At the DFT-PBEsol level, Fe2TeO6 (iron(III) tellurate) [P42/mnm, tetragonal] (spins ferromagnetic) shows a lattice constant a of 4.429 Å, a lattice constant c of 8.976 Å, a density of 6.324 g/cm³ and a mean distance to the nearest neighbour of 1.896 Å. Experimentally, Fe2TeO6 (P42/mnm) has a = 4.606, c = 9.092 Å (diffraction).
According to CHGNet 0.3.0 (machine-learned potential), CrAgSeTe [R3m, rhombohedral] (at 8 GPa) has a volume of 22.4 Å³ per atom.